Simulation summary

| Formula | Space group | System | Method | Remark | Result | expt. |
|---|---|---|---|---|---|---|
| YIn2Ga6 | P6/mmm, No. 191 | - | PET-OMat-S (machine-learned potential) | - | arithmetic mean of the Voigt and Reuss shear moduli 9.84 GPa; Hill-averaged Young's modulus 27.61 GPa; second-order elastic constant C11 70.63 GPa; second-order elastic constant C12 51.06 GPa; second-order elastic constant C13 34.02 GPa; second-order elastic constant C33 57.34 GPa | - |
| Mn3PbGe2 | P6/mmm, No. 191 | - | DFT-LDA | - | lowest ω_opt(Γ) (< 0 if imaginary) 80.26 cm^-1 | - |
| Mg2SiO4 (dimagnesium silicate) | Fd-3m, No. 227 | - | DFT (PBEsol) | - | static ε_r 7.8 | Mg2SiO4 (forsterite, Pnma): static permittivity 6.22 (298 K, at 1 MHz) |
| Mg3IrO6 | R-3, No. 148 | +1% biaxial strain in the (0001) plane | r2SCAN meta-GGA | - | volume 10.9 Å^3/atom | - |
| In3GaSb4 | I2_12_12_1, No. 24 | - | HSE06 hybrid DFT | - | computed energy band gap 0.33 eV | - |
| Ce2CuRuSi2 | P-4m2, No. 115 | -1.5% biaxial strain in the (001) plane | DFT (PBEsol) | - | volume 18.2 Å^3/atom | - |
| HoCo3B2 | P6/mmm | - | LDA+U | - | volume 10.2 Å^3/atom | volume 10.99 Å³/atom (diffraction) |
| Ag5Ga2 | P-1, No. 2 | - | PET-OMat-S (machine-learned potential) | - | bulk modulus 77 GPa | - |
| BaMgCu5P2 | P4/mmm, No. 123 | - | MACE-MPA-0 (machine-learned potential) | - | volume 17.1 Å^3/atom | - |
| Sc4Mn4PbSi3 | I4mm, No. 107 | spins alternating (110) planes | rMS-RPBEl | doubtful: it includes the strain energy of another functional's geometry | energy difference ΔE with respect to the ferromagnetically initialised state 329.3 meV per Mn atom | - |
| SnGeSe4 | C2/m | - | r2SCAN+rVV10 | - | volumetric mass density 5.583 g/cm³; b-axis lattice constant 3.714 Å; c lattice constant 6.451 Å; angle between the a and c axes of the conventional cell 100.1 degrees; mean distance d_avg of the 6 nearest atoms from the Ge site 2.587 Å | - |
| LiAgSr2Te2F2 | P-4m2, No. 115 | - | r2SCAN meta-GGA | - | directionally averaged hole effective mass (harmonic mean) 0.541 m0 | - |
| Li3AgY4Se8 | P-3m1, No. 164 | - | DFT (PBEsol) | - | Debye temperature from elastic constants 267.8 K | - |
| CeSF | P4/nmm | +1.5% biaxial strain in the (001) plane, other dimensions held | r2SCAN meta-GGA | doubtful: the average over energy may be far from the value at the Fermi level itself, and can even change the other way | average DOS within approximately ±0.2 eV of the Fermi level 1.626 states/eV per atom | - |
| GdCoIn5 | P4/mmm, No. 123 | - | PBEsol+U+SOC | - | computed energy band gap 0.00 eV | - |
| Lu2Pt3Pd3 | Pmmm | - | DFT (PBEsol) | - | average DOS within approximately ±0.2 eV of the Fermi level 0.775 states/eV per atom | - |
| CoIn2Si2 | C2/m, No. 12 | - | TM | doubtful: it includes the strain energy of another functional's geometry | formation energy from the elements -0.04 eV atom⁻¹ | - |
| Ti5Co4Pt | P4/mmm, No. 123 | - | r2SCAN meta-GGA | - | formation energy from the elements -0.51 eV atom⁻¹ | - |
| Au3Cu3Sn2 | Pmmm, No. 47 | - | DFT (PBEsol) | - | volumetric mass density 13.02 g/cm³; mean nearest-neighbor separation 2.770 Å; unit-cell parameter a 3.839 Å; b-axis lattice constant 4.120 Å; c lattice constant 8.214 Å; mean distance d_avg of the 12 nearest atoms from the Au site 2.859 Å | - |
| InGaZnO4 (indium gallium zinc oxide) | R3m, No. 160 | - | AM05 | - | computed lowest direct bandgap 1.200 eV | InGaZnO4 (R-3m): band gap 3.5 eV (single crystal) |
| MoPt4Ni3 | I4/mmm | at 3 GPa | r2SCAN meta-GGA | - | ΔV/V_0 -1.133 % | - |
| Pb4Sb6S13 | P1 | at 0.5 GPa | r2SCAN+rVV10 | - | directionally averaged hole effective mass (harmonic mean) 1.635 m0 | - |
| BeAg2SiTe3S | P1, No. 1 | - | r2SCANh | - | lowest photon energy hν with α ≥ 10 μm⁻¹ 2.786 eV; optical reflectance for 589 nm light 26.26 %; refractive index n (λ = 589 nm) 3.102; optical extinction coefficient at a wavelength of 589 nm 0.003; refractive index n (λ = 193 nm) 2.076; optical extinction coefficient at a wavelength of 193 nm 2.025 | - |
| TiSn3S4Te4 | C2, No. 5 | - | PET-MAD-S 1.6 (machine-learned potential) | without LO-TO splitting | highest optical phonon frequency at Γ 302 cm^-1 | - |
| ZrHgS2 | R-3m, No. 166 | - | DFT (PBEsol) | - | volume 23.5 Å^3/atom | - |
| CdI2 (cadmium diiodide) | - | 2D form | DFT (PBEsol) | - | computed lowest direct bandgap 2.671 eV | - |
| Ca2Ir4LiSi3 | P-4m2, No. 115 | - | SevenNet-l3i5 (machine-learned potential) | - | lowest ω_opt(Γ) (< 0 if imaginary) 57.35 cm^-1 | - |
| Sr2YO3 | P-3m1, No. 164 | P3m1 order with 33% unlike pairs | SCAN+rVV10 | doubtful: it includes the strain energy of another functional's geometry | ΔE relative to the P-3m1 ordered structure (33% unlike pairs) -0.171 meV/atom | - |
| CoPd2 | Cmcm | - | DFT-LDA | - | computed energy band gap 0.00 eV | - |
| Co4CO | Fdd2, No. 43 | on the lattice of Co4CN | DFT (PBEsol) | - | mean nearest-neighbor separation 1.849 Å; mean distance d_avg of the 6 nearest atoms from the O site 1.898 Å | - |
| AgCoO2 (silver cobaltite) | R-3m, No. 166 | - | PET-MAD-S 1.6+D3(BJ) (machine-learned potential) | - | volume 10.2 Å^3/atom | - |
| CsKH2Br4 | I422, No. 97 | - | DFT (PBEsol) | doubtful | directionally averaged hole effective mass (harmonic mean) 1.039 m0 | - |